SevenNet-0 (machine-learned potential) gives trigonal Pd<sub>2</sub>Zn<sub>3</sub> in P-3m1, trigonal ((0001) in-plane biaxial strain of +1%) a volume of 16.7 Å³ per atom.
TM predicts that tetragonal In<sub>2</sub>BAs<sub>3</sub> in I4/mmm, tetragonal (remark: doubtful: it includes the strain energy of another functional's geometry) has a formation energy of 0.39 eV per atom.
rev-vdW-DF2 predicts that orthorhombic Br in Cmce, orthorhombic has a calculated band gap of 1.21 eV.
GGA-PBEsol predicts that trigonal PtAgF<sub>6</sub> in P-31c, trigonal has a volume of 13.6 Å³ per atom.
AM05 predicts that orthorhombic Hf<sub>6</sub>Co<sub>4</sub>Cu<sub>5</sub>Au in Amm2, orthorhombic has a density of states within about 0.4 eV of the Fermi level of 0.713 states/eV per atom.
optB86b-vdW predicts that Mg3Pd4Ga2 in P-3m1 (-1.2% biaxial strain in the (0001) plane) has a density of states within about 0.2 eV of the Fermi level of 0.367 states/eV per atom.
GGA-PBEsol predicts that tetragonal ScMnPd<sub>6</sub> in P4/mmm, tetragonal has a volume of 14.8 Å³ per atom.
r²SCAN predicts that tetragonal Rb<sub>2</sub>InAuH<sub>6</sub> in I4/mmm, tetragonal has a density of states within about 0.2 eV of the Fermi level of 0.090 states/eV per atom.
SCAN predicts that triclinic CuV<sub>2</sub>O<sub>6</sub> in P-1, triclinic has a largest spin moment on one atom of 0.683 μB. Experimentally, it has an ordered moment of 0.7 μB (triclinic, for Cu, 0 K, powder neutron diffraction with NMR extrapolation).
evGW0@r2SCAN predicts that hexagonal LiGeP in P6<sub>3</sub>mc, hexagonal has a calculated band gap of 0.99 eV.
PET-OMat-S+D3(BJ) (machine-learned potential) predicts that C3H3BrN2S3 in P21/m (-1.5% biaxial strain in the (001) plane) has a volume of 15.9 Å³ per atom.
GGA-PBEsol predicts that orthorhombic PtCu<sub>3</sub> in Pmm2, orthorhombic (-3% [010] uniaxial strain, lateral dimensions fixed) (remark: doubtful) has a refractive index at 193 nm of 1.287.
v2-sregTM gives hexagonal Ga<sub>2</sub>Al<sub>3</sub>B<sub>3</sub>N<sub>8</sub> in P-6m2, hexagonal an onset of strong absorption (10 per μm) of 3.254 eV, a reflectance at 589 nm of 15.40 %, a refractive index at 589 nm of 2.291, an extinction coefficient at 589 nm of 0.038, a refractive index at 193 nm of 1.715 and an extinction coefficient at 193 nm of 1.203.
PET-OMat-S+D3(BJ) (machine-learned potential) predicts that C3Se8 in P-1 has a formation energy of 0.41 eV per atom.
Stillinger-Weber (force field) gives trigonal Hg<sub>2</sub>SSe in P3m1, trigonal a shear modulus (Hill average) of 21.30 GPa, a Young's modulus (Hill average) of 57.09 GPa, an elastic constant C11 of 89.76 GPa, an elastic constant C12 of 46.86 GPa, an elastic constant C13 of 42.13 GPa and an elastic constant C33 of 93.57 GPa.
SOGGA11 gives tetragonal Nb<sub>5</sub>MoSn<sub>2</sub> in P-4m2, tetragonal a calculated band gap of 0.00 eV.
SCAN+rVV10 gives CaLaAuCd in F-43m a density of states within about 0.2 eV of the Fermi level of 0.651 states/eV per atom and a mean Fermi velocity of 4.786 10⁵ m/s.
DFT-LDA gives tetragonal Li<sub>3</sub>BiSe<sub>4</sub> in I-42m, tetragonal a hole mass (harmonic mean over directions) of 0.379 m_e.
GGA-PBEsol gives tetragonal LuMn<sub>2</sub>Sn<sub>2</sub> in I4/mmm, tetragonal (remark: not the ground state) a formation energy of -0.03 eV per atom.
HSE06+BSE predicts that monoclinic CdSbO<sub>2</sub>F in P2<sub>1</sub>/m, monoclinic has a refractive index at 589 nm with excitons of 2.213.
r²SCAN gives monoclinic Cd<sub>5</sub>MgTe<sub>5</sub>S in Cm, monoclinic a density of 6.351 g/cm³, a mean distance to the nearest neighbour of 2.785 Å, a lattice constant a of 7.492 Å, a lattice constant b of 12.64 Å, a lattice constant c of 7.396 Å and a β of the conventional cell of 110.2 °.
HSE gives Ni8Ga in I4/mmm (remark: doubtful: the cell isn't fully relaxed) a formation energy of -0.15 eV per atom.
r²SCAN gives monoclinic RuCo<sub>6</sub> in C2/m, monoclinic (remark: doubtful: it includes the strain energy of another functional's geometry) a formation energy of 0.08 eV per atom.
GGA-PBEsol gives trigonal KFeO<sub>6</sub>Cl in P312, trigonal (at 5 GPa) a magnetic moment of 0.22 μB per atom.
GW (G₀W₀@HSE06) gives NaGaCl3Br in Cm (-3.6% uniaxial strain along [010], other dimensions held) a calculated band gap of 7.21 eV.
r²SCAN predicts that Sc2FeSn4Ge2 in I4/mmm has a formation energy of -0.08 eV per atom.
rev-vdW-DF2 predicts that trigonal PtTiNb<sub>2</sub>S<sub>8</sub> in P3m1, trigonal (at 3 GPa) has a density of states within about 0.4 eV of the Fermi level of 0.387 states/eV per atom.
r²SCAN gives hexagonal VGe<sub>2</sub> in P6<sub>2</sub>22, hexagonal ((0001) in-plane biaxial strain of +1%) a volume of 14.6 Å³ per atom.
PET-MAD-S 1.6 (machine-learned potential) predicts that LiAuSe in Cmcm has a lowest optical phonon at the zone centre (negative if imaginary) of 48.46 cm⁻¹.
GGA-PBEsol predicts that Mg4ZnS4Se in R3m has a hole mass (harmonic mean over directions) of 0.426 m_e.
r²SCAN gives orthorhombic PbZn<sub>3</sub>S<sub>2</sub>Se<sub>2</sub> in Cmm2, orthorhombic a calculated smallest direct gap of 2.042 eV.
vdW-DF2 gives Ce3Te4 in I-43d a magnetic moment of 0.57 μB per atom.